r2SCAN run on rhombohedral B₂BaO₆Pt [R3̄] finished: computed band gap = 2.61 eV
r2SCAN+rVV10 run on tetragonal AgInTe₄Zn₂ [I4̄2m] finished: volume = 30.7 Å³ per atom
r2SCAN run on CuAl2-type Ta2Ni [I4/mcm], (100) surface, no spin finished: work function = 3.67 eV
r2SCAN run on ZrNiIn [P-62c] finished: computed band gap = 0.00 eV
r2SCAN run on hexagonal B₈Sc₃Zr [P6/mmm] finished: density = 4.28 g/cm³, energy above competing phases = 4 meV/atom, cohesive energy = 6.55 eV/atom, states at Fermi level = 0.24 per eV per atom
r2SCAN run on tetragonal CoPPd [P4/nmm] finished: density = 8.69 g/cm³, energy above competing phases = -60 meV/atom, states at Fermi level = 0.23 per eV per atom
r2SCAN+rVV10 run on orthorhombic Cu₂Te₄Tl₂Zr [C222], (010) surface plane finished: ionization potential = 4.11 eV
r2SCAN+rVV10 run on Hf2CSe [P63/mmc] finished: spin polarisation of the current, negative for the minority spin = 0.00 %, root-mean-square Fermi velocity = 6.49 10⁵ m/s, lowest plasma frequency of any direction = 2.72 eV, resistivity times mean free path = 32.8 10⁻¹⁶ Ω m², resistivity times mean free path, along the best axis = 27.7 10⁻¹⁶ Ω m², resistivity times mean free path, along the worst axis = 51.8 10⁻¹⁶ Ω m²
Meep, on r2SCAN with the gap of HSE06 run on hexagonal Ba₄Nb₂O₉ [P6₃/m] finished: efficiency of a flat lens's zone at 532 nm = 25 %
r2SCAN+rVV10 run on triclinic O₃TaZn [P1̄] finished: net moment = 0.00 μB per atom
the Hubbard-I limit (on PBEsol, with multiplets scaled to measurement) run on Nd2NiSb4 [P-4m2] finished: f ion's valence in the Hubbard-I limit = 3, energy to bring an electron from the filled bands into the f shell, in the Hubbard-I limit = 2.4 eV
r2SCAN run on orthorhombic BeCd₂Te₃ [Cmc2₁] finished: bulk modulus = 46 GPa